Computed values

| Crystal | Space group | System | Theory | Remark | Result | experiment |
|---|---|---|---|---|---|---|
| NiAg | R-3m | - | GGA-PBE | doubtful | density of states within about 0.4 eV of the Fermi level 1.066 states/eV per atom; spin polarisation near the Fermi level -27.14 % | - |
| AlSb | F-43m | - | r²SCAN | - | volume 29.6 Å³/atom | volume 28.86 Å³/atom (diffraction) |
| γ-TaNO | - | (100) surface plane, 18.7 Å slab | GGA-PBE | - | ionization potential 6.80 eV | - |
| As1 Cd1 Co1 | #129 | (100) surface plane, 10.0 Å slab | GGA-PBEsol | - | work function 4.49 eV | - |
| rutile iridium dioxide | - | neutral O vacancy, calculated in a cell of 24 atoms | GGA-PBE | - | density of states within about 0.4 eV of the Fermi level 0.502 states/eV per atom | - |
| As1 Ba4 Bi1 | #63 | - | GGA-PBE | - | volume 42.2 Å³/atom | - |
| Cd1 Pb1 Te2 | #166 | (11-20) surface plane, 6.6 Å slab | LDA | doubtful: it includes the strain energy of another functional's geometry | surface energy 0.53 J/m2 | - |
| SrPb | Cmcm | - | GGA-PBEsol | - | volume 35.4 Å³/atom | volume 35.66 Å³/atom (diffraction) |
| ordered In0.4Al0.6Sb | #160 | (11-20) surface plane, 4.5 Å slab | GGA-PBE | - | ionization potential 5.01 eV | - |
| IrPtNi2Si4 | Pm | neutral Ni interstitial, 32-atom cell, from the pure elements | GGA-PBEsol | - | formation energy 0.43 eV | - |
| C14 Be2V | #194 | (10-10) surface plane, 7.5 Å slab | GGA-PBEsol | - | work function 4.20 eV | - |
| cobalt | #225 | (110) surface plane, 7.5 Å slab | r²SCAN | doubtful: it includes the strain energy of another functional's geometry | surface energy 2.77 J/m2 | Co (Fm-3m): mean surface energy 1.95 J/m² (solid-vapour, near melting point) |
| silver indium telluride | #166 | - | r²SCAN | - | calculated band gap 0.00 eV | AgInTe2 (chalcopyrite, I-42d): band gap 0.96 eV |
| beta-Sn3N4 | P63/m | (0001) surface, 6.9 Å film | GGA-PBE | - | calculated band gap 0.25 eV | bulk Sn3N4 (γ, spinel, Fd-3m): band gap 1.6 eV (direct, approximate) |
| HfZrS4 | P21/m | sheet, 1 layer | PBE+D3(BJ) | - | cleavage energy 0.40 J/m2 | - |
| PbF2 | P41212 | (001) surface, 8.0 Å film | GGA-PBEsol | - | ionization potential 6.48 eV | - |